C6H8MnN2O4S (Cmcm): theory against experiment

### Volume
| source | value | notes |
|---|---|---|
| r2SCAN+rVV10 | 8.99 Å³/atom | calculated |
| experiment | 9.43 Å³/atom | 293 K, diffraction |